When monoclinic Nb2TiMoO8 (Cm, no. 8) is calculated with PET-OMat-S (machine-learned potential) (remark: not the ground state), the lowest optical phonon at the zone centre (negative if imaginary) is -123.9 cm⁻¹. When orthorhombic Fe3NiB4 (Imm2, no. 44) (-3% uniaxial strain along [001], other dimensions held) is calculated with PBEsol, the mean distance to the nearest neighbour is 1.908 Å, the shortest distance from Ni to its first shell of neighbours is 2.029 Å and the longest distance from Ni to its first shell of neighbours is 2.119 Å. We ran rSCAN on hexagonal diamond (C) and found that its volume is 5.6 Å³ per atom. Experimentally, it has a volume of 5.56 Å³/atom (diffraction). We ran r²SCAN on monoclinic Au2InSb (P2_1/m, no. 11) (remark: doubtful) and found that its density of states within about 0.2 eV of the Fermi level is 0.437 states/eV per atom.